Computed values

According to revPBE, a neutral V interstitial in NbVO5 (P1) (28-atom cell) has a net spin moment of the cell of 5 μB and a largest spin moment on one atom of 1.245 μB. At the MACE-MPA-0 (machine-learned potential) level, a sheet of SrCaCd2Br8 shows an energy of mixing from CaCdBr4 and SrCdBr4 as such sheets of 1.766 meV/atom. According to WC, MnMgS2(010) surface (#8) (7.3 Å thick) (remark: not the ground state; doubtful: it includes the strain energy of another functional's geometry) has a surface energy of 0.60 J/m². According to RPBE, rock-salt PbSe(110) surface (#225) (6.4 Å thick) has a work function of 4.11 eV. At the r2SCAN+D3(BJ) level, LuGaO3 (R3c) shows a calculated band gap of 4.21 eV. At the PET-OMat-S+D3(BJ) (machine-learned potential) level, a neutral Te vacancy in Ga2S2Te (I41md) (30-atom cell, from the pure elements) shows a defect formation energy of 2.08 eV. At the MACE-MPA-0 (machine-learned potential) level, GeSi2C2Sn (#156) shows a bulk modulus of 104 GPa. At the r2SCAN level, a two-dimensional crystal of BiSbSeTe2 (#160) (N = 2 layers) (remark: doubtful) shows an electron affinity of 4.32 eV. At the HSE06 level, a neutral In-on-Ga antisite (site 2 of 5) in InGa5Te6 (Cm) (36-atom cell) shows a calculated widest gap near the Fermi level of 1.154 eV and a calculated gap between filled and empty levels of 1.154 eV. At the LDA level, a neutral Mg vacancy (site 1 of 2) in Mg2GeSiO6 (#146) (40-atom supercell) shows a net spin moment of the cell of 2 μB and a largest spin moment on one atom of 0.286 μB. According to PBE, AlIn2As2Sb(010) surface (#44) (4.3 Å thick) (remark: doubtful: it includes the strain energy of another functional's geometry) has a surface energy of 0.43 J/m². According to HSE06@PBE, the (001) surface of rutile HfO2 (P42/mnm) (6.4 Å film) has a calculated smallest direct gap of 5.892 eV. In experiments on bulk HfO2 (monoclinic, P21/c), the smallest direct gap is 5.61 eV (powder, 300 K, diffuse reflectance). According to PBE, A15 V3Si (#223) (remark: doubtful) has a density of states within about 0.4 eV of the Fermi level of 1.156 states/eV per atom. At the r2SCAN+D3(BJ) level, a sheet of WSeTe (P-3m1) (1 layer) (remark: doubtful) shows an ionization potential of 5.49 eV. According to PET-MAD-S 1.6 (machine-learned potential), a two-dimensional crystal of stage-2 LiC12 (1L) (remark: doubtful: it includes the strain energy of another functional's geometry) has an energy of formation of -0.10 eV per atom. At the HSE06@PBE level, wurtzite MgTe(10-10) surface (#186) (15.8 Å thick) shows a calculated smallest direct gap of 3.267 eV. In experiments on bulk MgTe (β, wurtzite, P63mc), the band gap is 3.49 eV (direct).